{"compound": "alpha-strontium manganite", "space_group": "P6₃/mmc, no. 194", "method": "the RPA on the spins' coupling (on r²SCAN+U's orbitals)", "E_AFM − EFM (RPA) [meV per magnetic atom]": -104}
{"compound": "Mg2C3", "space_group": "C2/m", "method": "DFT (r2SCAN)", "bulk modulus B0 [GPa]": 117, "experimental value": "bulk modulus = 103 GPa (powder, X-ray diffraction in a diamond anvil cell)"}
{"compound": "Li2InO2F", "space_group": "Pmmn", "method": "derived from VASP (r²SCAN) and from the RPA on formation and cohesion (on r²SCAN's orbitals)", "formation energy difference (RPA − DFT) [eV per atom]": -0.007}
{"compound": "Ni2In-type Zr₂Al", "method": "DFT (r2SCAN)", "mass density [g/cc]": 5.64, "energy above the convex hull of competing phases [meV/atom]": 11, "cohesive energy (E_coh) [eV per atom]": 5.38, "N(EF) [per eV per atom]": 0.84, "experimental value": "Zr2Al (phase not stated): density = 5.654 g/cm³ (X-ray density)"}
{"compound": "LiLa₂ReO₆", "space_group": "P2₁/c, no. 14", "method": "DFT (r2SCAN)", "bulk modulus B0 [GPa]": 106}
{"compound": "lithium magnesium germanate", "space_group": "Pmn2₁, no. 31", "method": "AFQMC on cohesion (against r²SCAN)", "cohesive energy correction ΔE_coh from AFQMC [eV per atom]": 0.03}
{"compound": "Co₃CuN(1 0 0) slab", "space_group": "Pm3̄m, no. 221", "method": "DFT (r2SCAN)", "specific surface energy [J/m^2]": 2.0}
{"compound": "NaNbO₂", "space_group": "P6₃/mmc, no. 194", "method": "hybrid DFT (HSE06)", "computed minimum direct band gap [eV]": 2.41, "computed band gap with SOC [eV]": 2.26}
{"compound": "calcium metagermanate wollastonite", "method": "DFT (r2SCAN)", "shear modulus [GPa]": 41, "Young's modulus [GPa]": 107, "experimental value": "CaGeO3 (perovskite, Pnma): shear modulus = 109 GPa (isotropic aggregate value)"}
{"compound": "barium monoferrite", "space_group": "Cmc2₁, no. 36", "method": "hybrid DFT (HSE06)", "computed band gap [eV]": 4.7}
{"compound": "Ag3TiTe4", "space_group": "P-43m", "method": "r²SCAN+rVV10", "magnetic moment per atom [Bohr magnetons per atom]": 0.0}
{"compound": "PbTiO₄", "space_group": "I4₁md, no. 109", "method": "r²SCAN+U", "volume per atom [Å³ per atom]": 12}
{"compound": "C40 TaSi2", "space_group": "P6422", "system": "(22-43) surface", "method": "DFT (r2SCAN)", "vacuum work function [eV]": 4.5, "experimental value": "TaSi2 (P6222): work function = 4.71 eV (298 K)"}
{"compound": "HfPtGa(101̄2) slab", "space_group": "P6̄2c, no. 190", "method": "DFT (r2SCAN)", "specific surface energy [J/m^2]": 1.8}
{"compound": "Te₂O₃F₂", "space_group": "P1̄, no. 2", "method": "diffusion Monte Carlo on cohesion (with LDA's fixed nodes)", "diffusion Monte Carlo cohesive energy [eV per atom]": 3.44}
{"compound": "Ti₃SnO", "space_group": "Cmcm, no. 63", "method": "DFT (r2SCAN)", "shear modulus [GPa]": 48, "Young's modulus [GPa]": 130}
{"compound": "chalcopyrite lithium indium telluride", "space_group": "I4̄2d, no. 122", "method": "hybrid DFT (HSE06)", "computed band gap [eV]": 2.3, "experimental value": "band gap = 1.46 eV (chalcopyrite)"}
{"compound": "zinc-blende magnesium selenide", "method": "the RPA on a second structure type (on r²SCAN's orbitals)", "RPA total energy of the NaCl-type polymorph relative to this structure [meV/atom]": -10}
{"compound": "Rb3Hg4Bi2", "space_group": "C2/m", "system": "(100) surface", "method": "DFT-PBEsol", "vacuum work function [eV]": 3.0}
{"compound": "BaCuTeF", "space_group": "P4/nmm, no. 129", "method": "hybrid DFT (HSE06)", "computed band gap [eV]": 1.9, "experimental value": "band gap = 2.3 eV"}
{"compound": "LaTi6O12", "space_group": "C2/m", "method": "DFT (r2SCAN)", "remark": "the magnetic order is undecided", "largest site-resolved magnetic moment [μB]": 0.42, "saturation magnetization [T]": 0.16, "abs((N_↑ − N_↓)/(N_↑ + N_↓)) at EF [%]": 92, "FM stabilisation energy against the most favourable competing order [meV per magnetic atom]": 2}
{"compound": "BiTa₂O₆F", "space_group": "Imma, no. 74", "method": "DFT (r2SCAN)", "magnetic moment per atom [Bohr magnetons per atom]": 0.0}
{"compound": "orthorhombic cadmium diphosphide", "method": "r²SCAN+rVV10", "shear modulus [GPa]": 30, "Young's modulus [GPa]": 77}
{"compound": "scandium chromite", "space_group": "Pnma, no. 62", "method": "r²SCAN+U+rVV10", "enthalpy of formation [eV per atom]": -3.2}